According to DFT (PBE), ordered Co2Ge0.5Si0.5 (P-6m2) has a lattice constant a of 3.944 Å, a lattice constant c of 4.956 Å, a density of 8.370 g/cm³ and a mean distance to the nearest neighbour of 2.328 Å.

According to DFT (PBEsol), LuPdIn (P-62m) (-2% biaxial strain in the (0001) plane) has a volume of 20.1 Å³ per atom.

At the r2SCAN meta-GGA level, MgCdAlGa3O8 (R3m) shows a computed smallest direct gap of 3.178 eV.

According to DFT (PBE), wurtzite AlSb (strained +3% in shear between [11-20] and [0001]) has a mean distance to the nearest neighbour of 2.688 Å, a shortest distance from Al to its first shell of neighbours of 2.688 Å and a longest distance from Al to its first shell of neighbours of 2.706 Å.

According to DFT (PBEsol), intermetallic CaScGa8 (C2/m) has a lattice constant a of 11.43 Å, a lattice constant b of 4.529 Å, a lattice constant c of 7.921 Å, a density of 5.578 g/cm³, a mean distance to the nearest neighbour of 2.614 Å and a β of the conventional cell of 111.0 °.

At the CHGNet 0.3.0 (machine-learned potential) level, lithium iron cobalt phosphide (Li2FeCoP2) (P-4m2) (ε_biax = -0.5% in the (001) plane) shows an energy relative to the unstrained cell of 0.191 meV/atom and a mean in-plane stress, positive in tension of -0.478 GPa.

At the r2SCAN meta-GGA level, V3SbF12 (Im-3m) shows a computed gap between filled and empty bands at the mesh's k-points, which can be wider than the band gap (0 if under 0.1 eV) of 0.57 eV.

At the DFT (PBE) level, Sr2MgB2S6 (C2/m) shows a computed smallest direct gap of 1.728 eV.

At the SevenNet-0 (machine-learned potential) level, KGeI2Br (P4/mmm) shows a bulk modulus of 19 GPa.

According to SevenNet-l3i5 (machine-learned potential), tantalum arsenide (TaAs) (P6_3/mmc) has a shear modulus (Hill average) of 77.48 GPa, a Young's modulus (Hill average) of 202.2 GPa, an energy relative to the I41md structure of 43.97 meV/atom, a Poisson's ratio (Hill average) of 0.305, a longitudinal speed of sound in a polycrystal of 4.779 km/s and a transverse speed of sound in a polycrystal of 2.530 km/s.

According to DFT (PBE), FeO (Fm-3m) (started as rocksalt) has a magnetic moment of 2.00 μB per atom.

According to r2SCAN meta-GGA, ordered HfS1.75Se0.25 (R3m) has a formation energy of -1.79 eV per atom.

According to GLLB-SC, ScGe2SbTe5 (P3m1) (ε_biax = +2.4% in the (0001) plane) has a computed smallest direct gap of 0.666 eV.

At the SCAN level, ordered Hf0.5Zr0.5N (P-3m1) (using the HfMoN2 cell parameters) shows a density of states within about 0.2 eV of the Fermi level of 0.416 states/eV per atom and a mean Fermi velocity of 4.675 10⁵ m/s.

According to SCAN, strontium zirconium tin oxide (Sr3ZrSn2O9) (Cmmm) (ε_biax = -1% in the (010) plane) has a computed smallest direct gap of 3.793 eV.

At the DFT (PBEsol) level, Ba3SnS5 (I4/mcm) (+3% biaxial strain in the (001) plane) shows a computed band gap of 1.61 eV.

At the HSEsol level, HfTi3O8 (Cmmm) (+1.5% uniaxial strain along [010], other dimensions held) shows a computed smallest direct gap of 3.554 eV.

According to SevenNet-0 (machine-learned potential), ordered Sn0.5Ge0.5O2 (Cmmm) (strained +0.75% in shear between [010] and [001]) has an energy relative to the unstrained cell of 0.132 meV/atom and a shear stress of 0.503 GPa.

At the DFT (PBE) level, a sheet of Zr2Se3S shows a formation energy of -1.42 eV per atom.

At the PBE+D3(BJ) level, Mo2SSe2Te (P3m1) (+1.5% (0001) biaxial strain, out-of-plane dimension fixed) shows a mean distance to the nearest neighbour of 2.532 Å, a shortest distance from S to its first shell of neighbours of 2.426 Å and a longest distance from S to its first shell of neighbours of 2.426 Å.

In the lab, unstrained NiTiO3 (R-3) shows a saturation moment per atom of 0.446 μB (in a saturating field, 1.5 K, pulsed-field magnetisation). According to PBE+U, LiNbO3-type NiTiO3 (ε_biax = +2% in the (0001) plane) has a magnetic moment of 0.00 μB per atom.

Experimentally, unstrained HgCl (I4/mmm) has a volume of 27.35 Å³/atom (diffraction). According to DFT-LDA, HgCl (I4/mmm) (+2% biaxial strain in the (100) plane) has a volume of 25.1 Å³ per atom.

According to vdW-DF-cx, Ba3VO5 (I4/mcm) has a magnetic moment of 0.11 μB per atom.

In the lab, unstrained KMgBi (P4/nmm) shows a band gap of 0.02 eV (single crystal, 5.2 K, scanning tunnelling spectroscopy). At the DFT (PBEsol) level, intermetallic KMgBi (P4/nmm) (strained +1.5% in shear between [100] and [001]) shows a computed band gap of 0.46 eV.